cubic indium(II) sulfide (InS) (Fm-3m, cubic) | PBE | density of states within about 0.2 eV of the Fermi level 0.511 states/eV per atom | mean Fermi velocity 7.443 10⁵ m/s
NbSi3C2Ge2 (Amm2) | GFN1-xTB (tight binding) (remark: doubtful: it relaxed to a cell whose proportions differ from the given one's by over 8%) | density of states within about 0.2 eV of the Fermi level 1.008 states/eV per atom
W6PdZn (P4/mmm), -2.4% uniaxial strain along [110] | RPBE | density of states within about 0.2 eV of the Fermi level 0.624 states/eV per atom
monoclinic TaMoSe4 (Cm, monoclinic), +2% biaxial strain in the (100) plane, other dimensions held | PBE+D3(BJ) | density of states within about 0.2 eV of the Fermi level 0.520 states/eV per atom | energy relative to the unstrained cell 10.18 meV/atom | mean in-plane stress, positive in tension 3.963 GPa
orthorhombic Cu6SnSb (Pmm2, orthorhombic) | PBE | density of states within about 0.2 eV of the Fermi level 0.221 states/eV per atom
PtSn4-type IrSn4, +0.75% biaxial strain in the (001) plane | revPBE | density of states within about 0.2 eV of the Fermi level 0.384 states/eV per atom
L10 NiPt (P4/mmm, tetragonal) | r2SCAN | density of states within about 0.2 eV of the Fermi level 0.998 states/eV per atom | mean Fermi velocity 4.267 10⁵ m/s | spin polarisation near the Fermi level -61.23 % | shear modulus (Hill average) 101.3 GPa | Young's modulus (Hill average) 265.6 GPa | elastic constant C11 384.3 GPa
monoclinic ordered PdGe0.5Si0.5 (P2_1, monoclinic), +3% biaxial strain in the (100) plane | PBEsol | density of states within about 0.2 eV of the Fermi level 0.290 states/eV per atom | mean in-plane stress, positive in tension 4.405 GPa
trigonal HfSi3C2Ge2 (P3m1, trigonal) | LDA | density of states within about 0.2 eV of the Fermi level 0.331 states/eV per atom
orthorhombic titanium(II) selenide (TiSe) (Pnma, orthorhombic), +1.6% uniaxial strain along [100] | PBEsol | density of states within about 0.2 eV of the Fermi level 0.523 states/eV per atom | energy relative to the unstrained cell 1.143 meV/atom | uniaxial stress, positive in tension 1.480 GPa
MnP-type nickel monosilicide, -0.8% biaxial strain in the (010) plane | r2SCAN | density of states within about 0.2 eV of the Fermi level 0.232 states/eV per atom
B2 AuLi | revPBE | density of states within about 0.2 eV of the Fermi level 0.242 states/eV per atom
Ni (Fm-3m) | revPBE | density of states within about 0.2 eV of the Fermi level 1.658 states/eV per atom | mean Fermi velocity 2.867 10⁵ m/s | spin polarisation near the Fermi level -79.18 % | largest spin moment on one atom 0.707 μB [experiment: ordered moment = 0.6 μB (for Ni, reduced to saturation at 0 K)]
trigonal In2GaSb3 (P3m1, trigonal), -1% uniaxial strain along [0001] | PBE | density of states within about 0.2 eV of the Fermi level 0.032 states/eV per atom | energy relative to the unstrained cell 0.743 meV/atom | uniaxial stress, positive in tension -0.670 GPa
VSe (Fm-3m) | WC (remark: not the ground state) | density of states within about 0.2 eV of the Fermi level 1.463 states/eV per atom | mean Fermi velocity 2.023 10⁵ m/s | spin polarisation near the Fermi level 84.08 % | shear modulus (Hill average) 19.44 GPa | Young's modulus (Hill average) 53.98 GPa | elastic constant C11 182.2 GPa
tetragonal Ba2Sb (I4/mmm, tetragonal) | PBEsol | density of states within about 0.2 eV of the Fermi level 0.701 states/eV per atom
monoclinic Sr2RuSnO6 (C2/m, monoclinic) | SCAN | density of states within about 0.2 eV of the Fermi level 0.411 states/eV per atom | spin polarisation near the Fermi level -100 % | largest spin moment on one atom 1.431 μB
cubic Ni2CuSn (F-43m, cubic), at 6 GPa | LDA | density of states within about 0.2 eV of the Fermi level 0.509 states/eV per atom | mean Fermi velocity 6.575 10⁵ m/s
L12 PdAu3 (Pm-3m) | WC | density of states within about 0.2 eV of the Fermi level 0.350 states/eV per atom
BaCu3Ga4 (P4/mmm), +1.5% biaxial strain in the (001) plane | r2SCAN | density of states within about 0.2 eV of the Fermi level 0.422 states/eV per atom
tetragonal ordered CdS0.5Se0.25Te0.25 (P4mm, tetragonal) | rev-vdW-DF2 | density of states within about 0.2 eV of the Fermi level 0.126 states/eV per atom
HfZr2V2N5 (R-3m), +1.5% biaxial strain in the (11-20) plane | PBE | density of states within about 0.2 eV of the Fermi level 0.512 states/eV per atom
orthorhombic CoNiGeSi (Pmc2_1, orthorhombic) | r2SCAN | density of states within about 0.2 eV of the Fermi level 0.292 states/eV per atom
orthorhombic ordered NiGe0.5Si0.5 (Pmc2_1, orthorhombic), -1.5% uniaxial strain along [010] | LDA | density of states within about 0.2 eV of the Fermi level 0.259 states/eV per atom